[PBEsol] sarcopside-type Ni3P2O8, at 6 GPa (remark: doubtful): CBM effective mass = 2.87 m0
[PET-MAD-S 1.6 (machine-learned potential)] orthorhombic TiGeO4 (space group Pmmm, No. 47), +2% uniaxial strain along [100]: cell volume per atom = 9.9 Å³ per atom
[PBEsol] monoclinic GeSiO4 (space group Pc, No. 7), +1% uniaxial strain along [010]: distance from O to its farthest first-shell neighbor = 1.756 Å, average lateral strain = -0.086 %
[MACE-MPA-0+D3(BJ) (machine-learned potential)] orthorhombic aluminum oxychloride (space group Pmmn, No. 59), +2% uniaxial strain along [100], other dimensions held: elastic strain energy = 3.752 meV per atom, σ (uniaxial, tension positive) = 3.767 GPa
[MS2] cubic Ga4Mn (space group Im-3m, No. 229) (remark: doubtful): D(E) averaged from about 0.4 eV below to about 0.4 eV above EF = 0.244 states/eV per atom
[BLYP] germanium monosulfide, two-dimensional crystal, +1% biaxial strain in its plane: conduction band minimum below the vacuum level = 2.92 eV
[PBEsol] orthorhombic Ni5Pt3CoFe3 (space group Pmmm, No. 47): length of lattice vector a = 3.635 Å, cell parameter along the b axis = 3.654 Å, length of lattice vector c = 10.79 Å, density ρ = 12.80 g/cm^3, average nearest-neighbor distance = 2.512 Å
[PBE] hexagonal ReWSe4 (space group P-6m2, No. 187): D(E) averaged from about 0.2 eV below to about 0.2 eV above EF = 0.548 states/eV per atom, spin polarisation near the Fermi level = 20.78 %, maximum atom-resolved spin moment = 0.438 Bohr magnetons
[r²SCAN] SnSSe, two-dimensional crystal, on the lattice of WSSe: calculated band gap Eg = 0.00 eV
[B3LYP] 2H-CuScO2 (space group P6_3/mmc, No. 194): calculated minimum direct energy gap = 4.139 eV; vs measured: CuScO2 (3-layer polytype, R-3m): optical gap = 3.88 eV (powder, UV-vis absorption spectra)
[PET-OMAD-S (machine-learned potential)] Ti2RuFeO6 (space group R3), at 3 GPa: cell volume per atom = 9.5 Å³ per atom
[PET-OMat-S (machine-learned potential)] Hg2Zn2S3Se (space group P3m1): Hill shear modulus = 21.63 GPa, VRH Young's modulus = 57.25 GPa, elastic stiffness c11 = 78.86 GPa, elastic stiffness c12 = 39.89 GPa, elastic stiffness c13 = 36.58 GPa, elastic stiffness c33 = 105.8 GPa
[PBEsol] orthorhombic potassium arsenite (space group Pbcm, No. 57), +2% biaxial strain in the (100) plane: length of lattice vector a = 7.106 Å, cell parameter along the b axis = 7.536 Å, length of lattice vector c = 5.526 Å, density ρ = 3.277 g/cm^3, average nearest-neighbor distance = 1.994 Å, shortest As–neighbor distance in the first coordination shell = 1.712 Å; vs measured: KAsO2 (Pbcm): a = 7.151, b = 7.48, c = 5.392 Å (crystal structure determination, on the paper's own axes)
[r²SCAN] Pb2FeTaO6 (space group P4/mmm), +2.4% biaxial strain in the (001) plane (remark: not the ground state; doubtful): elastic strain energy = 14.93 meV per atom, mean biaxial stress (tension positive) = 7.463 GPa
[rSCAN] HfReSe4 (space group P2/m) (remark: doubtful: it includes the strain energy of another functional's geometry): enthalpy of formation = -0.74 eV/atom
[LDA] hexagonal Nb5C6 (space group P6_3/mcm, No. 193), on the lattice of Nb5N6: average nearest-neighbor distance = 2.135 Å, average distance from the C site to its 5 nearest neighbors = 2.144 Å
[SevenNet-l3i5 (machine-learned potential)] Hf4TiCN4 (space group R3m), +1.5% uniaxial strain along [11-20]: elastic strain energy = 2.398 meV per atom, σ (uniaxial, tension positive) = 4.474 GPa
[PBE] monoclinic Pt2PdRuGe4 (space group Pm, No. 6): D(E) averaged from about 0.2 eV below to about 0.2 eV above EF = 0.249 states/eV per atom
[PBEsol] rhombohedral Ni4Pd3 (space group R-3m, No. 166), spins alternating (11-20) planes (remark: doubtful): D(E) averaged from about 0.4 eV below to about 0.4 eV above EF = 1.930 states/eV per atom
[PBE] HfZrO4 (space group I41/a), -0.5% uniaxial strain along [001]: cell volume per atom = 11.3 Å³ per atom
[LAK] monoclinic GaSc2N3 (space group C2/m, No. 12): calculated band gap Eg = 1.46 eV
[PBEsol] rhombohedral InTl (space group R-3m, No. 166): D(E) averaged from about 0.2 eV below to about 0.2 eV above EF = 0.456 states/eV per atom, ⟨vF⟩ = 12.20 10⁵ m/s, orientationally averaged unscreened plasma frequency = 9.273 eV, free-carrier plasma energy in the ab plane = 9.219 eV, bare c-axis plasma frequency ωp,c = 9.379 eV, ρ × λ (directional average) = 8.465 10⁻¹⁶ Ω m²
[r2SCAN+rVV10] tetragonal Sn3Pb3Ca2 (space group P-4m2, No. 115), +1.5% biaxial strain in the (001) plane, other dimensions held (remark: doubtful): D(E) averaged from about 0.2 eV below to about 0.2 eV above EF = 0.404 states/eV per atom
[PET-OMAD-S (machine-learned potential)] monoclinic Al2Ga (space group C2/c, No. 15), at 4 GPa: cell volume per atom = 15.7 Å³ per atom
[HSE06@PBE] tetragonal Ge2SiN4 (space group I-42d, No. 122), -3.6% biaxial strain in the (001) plane: calculated band gap Eg = 4.38 eV
[r²SCAN] cubic antiperovskite Na3OCl: CBM effective mass = 0.38 m0
[PBE0@PBE] monoclinic W4S3Se4Te (space group Cm, No. 8), -0.8% uniaxial strain along [010]: calculated minimum direct energy gap = 2.449 eV
[GLLB-SC] cubic GaIn3P4 (space group P-43m, No. 215), -1% biaxial strain in the (001) plane: hole effective mass mh* harmonically averaged over directions = 0.213 m0
[PBEsol] rhombohedral CuGaInO4 (space group R3m, No. 160), +1% uniaxial strain along [0001]: cell volume per atom = 11.6 Å³ per atom
[PBE] Au4VO4 (space group I-42m): calculated band gap Eg = 0.00 eV
[HSE06] cubic TiCdPr2O6 (space group Fm-3m, No. 225): calculated band gap Eg = 0.00 eV
[PBEsol] tetragonal strontium lanthanum gallate (space group I4mm, No. 107), -1.5% biaxial strain in the (110) plane: cell volume per atom = 12.9 Å³ per atom